DFT results

Yb2Pa2O7 (Fd-3m)
functional: r²SCAN
density: 9.58 g/cm³
energy above the lowest-energy combination of other phases: 116 meV per atom
cohesive energy: 7.01 eV atom⁻¹
DOS(E_F): 1.02 per eV per atom

ScPt2In (P63/mmc)
functional: r²SCAN
atomic volume: 19 Å³ per atom

LiBaZnInF6 (F-43m)
functional: r²SCAN
bulk modulus B_0: 70 GPa

InAl4N5 (I-4)
functional: HSE06
magnetic moment: 0.0 μB per atom

V6CN (Pnn2)
functional: r²SCAN
magnetic moment: 0.0 μB per atom

MnV2O3 (C2/m)
functional: HSE06
calculated smallest direct gap: 2.80 eV

SeO3 (R-3c)
functional: r2SCAN+rVV10
atomic volume: 9 Å³ per atom
measured: SeO3 (P-421c): volume = 15.32 Å³/atom (diffraction)

GeSi13C14 (P3)
functional: r2SCAN+rVV10
magnetic moment: 0.0 μB per atom

TmHfN2 (R-3m)
functional: PBEsol
atomic volume: 12 Å³ per atom

RbBe2Al7V2O18 (R-3m)
functional: r²SCAN
magnetic moment: 0.0 μB per atom

LaY3Hf3N8 (Cmc21)
functional: r²SCAN
density: 8.43 g/cm³
energy above the lowest-energy combination of other phases: 21 meV per atom
cohesive energy: 6.81 eV atom⁻¹

BiAlTeO6(001) slab (Pna21)
functional: r²SCAN
specific surface energy: 1.0 J/m^2

Ba3Ge2Si2Te (I-42m)
functional: DD-r2SCANH with spin-orbit coupling
offset of the lowest direct gap above the band gap computed with DD-r²SCANH: 0.00 eV

Mo4Be3B5(10-12) slab (P63/mmc)
functional: LDA
specific surface energy: 3.1 J/m^2

Nb2Ni3Si (P63/mmc)
functional: PBEsol
magnetic moment: 0.0 μB per atom

Pd5Ge3 (C2/c), (20-1) surface
functional: r²SCAN
work function: 4.6 eV